Computed values

According to GFN1-xTB (tight binding), orthorhombic Ge7C (Pmn2_1, #31) (remark: without LO-TO splitting) has a highest zone-center phonon frequency of 412 cm-1.
At the PET-OMat-S (machine-learned potential) level, cubic cobalt thallium nitride Co3TlN (Pm-3m, #221) (remark: without LO-TO splitting) shows a highest zone-center phonon frequency of 496 cm-1.
Experiment gives ScF3 (Pm-3m) a highest zone-centre phonon of 520 cm⁻¹ (powder, infrared absorption band). At the GGA-PBE level, rhombohedral ScF3 (scandium fluoride) (R-3c, #167) (remark: without LO-TO splitting) shows a highest zone-center phonon frequency of 618 cm-1.
At the GGA-PBE level, orthorhombic ordered AlP0.75As0.25 (Amm2, #38) (remark: without LO-TO splitting) shows a highest zone-center phonon frequency of 418 cm-1.
According to GGA-PBEsol, rhombohedral ordered AlP0.5As0.5 (R3m, #160) (+2.4% (0001) biaxial strain, out-of-plane dimension fixed) (remark: without LO-TO splitting) has a highest zone-center phonon frequency of 400 cm-1.
At the PET-OMat-S (machine-learned potential) level, tetragonal rubidium zinc chloride Rb3ZnCl5 (I4/mcm, #140) (remark: without LO-TO splitting) shows a highest zone-center phonon frequency of 289 cm-1.
According to MACE-MPA-0 (machine-learned potential), tetragonal cesium rubidium tantalum sulfide Cs2RbTaS8 (I-42m, #121) (remark: without LO-TO splitting) has a highest zone-center phonon frequency of 522 cm-1.
According to GGA-PBEsol, a 2D sheet of ReSSe (cell parameters taken from WSSe) (remark: without LO-TO splitting) has a highest zone-center phonon frequency of 374 cm-1.
According to GGA-PBE, cubic lanthanum cadmium sulfide La2CdS4 (Fd-3m, #227) (remark: without LO-TO splitting) has a highest zone-center phonon frequency of 288 cm-1.
Experimentally, YNbO4 (M fergusonite (monoclinic), C2/c) has a highest zone-centre phonon of 815 cm⁻¹ (powder, Raman-active modes only, Raman spectroscopy). According to SevenNet-0 (machine-learned potential), tetragonal YNbO4 (yttrium niobate) (P-4m2, #115) (remark: without LO-TO splitting) has a highest zone-center phonon frequency of 633 cm-1.
At the r2SCAN+rVV10 level, CaSnO2 (P4mm) (remark: without LO-TO splitting) shows a highest zone-center phonon frequency of 492 cm-1.
At the MEAM (force field) level, rhombohedral intermetallic Pt2Cu3 (R-3m, #166) (remark: without LO-TO splitting) shows a highest zone-center phonon frequency of 210 cm-1.
According to PET-OMat-S (machine-learned potential), rhombohedral bismuth ruthenium oxide BiRuO3 (R3c, #161) (remark: without LO-TO splitting) has a highest zone-center phonon frequency of 527 cm-1.
According to Stillinger-Weber (force field), trigonal ordered Cd0.5Zn0.5Se0.5Te0.5 (P3m1, #156) (-3% axial strain in the [1-100] direction) (remark: without LO-TO splitting) has a highest zone-center phonon frequency of 300 cm-1.
At the MACE-MPA-0 (machine-learned potential) level, tetragonal ordered PbS0.5Se0.5 (P4/mmm, #123) (+2% uniaxial deformation along [001], cell otherwise fixed) (remark: without LO-TO splitting) shows a highest zone-center phonon frequency of 81 cm-1.
According to PET-OMat-S (machine-learned potential), monoclinic In3BN4 (Pm, #6) (remark: without LO-TO splitting) has a highest zone-center phonon frequency of 1009 cm-1.
At the GFN1-xTB (tight binding) level, orthorhombic intermetallic W6Ag (Fmmm, #69) (remark: without LO-TO splitting) shows a highest zone-center phonon frequency of 220 cm-1.
At the PET-OMat-S (machine-learned potential) level, orthorhombic ordered Ge0.125Si0.875 (Pmm2, #25) (pressurized to 1 GPa) (remark: without LO-TO splitting) shows a highest zone-center phonon frequency of 503 cm-1.
At the GGA-PBEsol level, monoclinic sodium azide (pressurized to 1.5 GPa) (remark: without LO-TO splitting) shows a highest zone-center phonon frequency of 2263 cm-1.
According to GGA-PBE, rhombohedral Pb2CGe (R3m, #160) (remark: without LO-TO splitting) has a highest zone-center phonon frequency of 425 cm-1.
According to GGA-PBEsol, In2PSb (P3m1) (remark: without LO-TO splitting) has a highest zone-center phonon frequency of 304 cm-1.
According to LDA, rhombohedral ordered PbS0.75Se0.25 (R-3m, #166) (remark: without LO-TO splitting) has a highest zone-center phonon frequency of 234 cm-1.
At the SevenNet-l3i5 (machine-learned potential) level, orthorhombic yttrium scandium nitride YSc2N3 (Immm, #71) (remark: without LO-TO splitting) shows a highest zone-center phonon frequency of 555 cm-1.
At the PET-OMat-S (machine-learned potential) level, rhombohedral Li2MgSiGe2 (R3m, #160) (remark: without LO-TO splitting) shows a highest zone-center phonon frequency of 343 cm-1.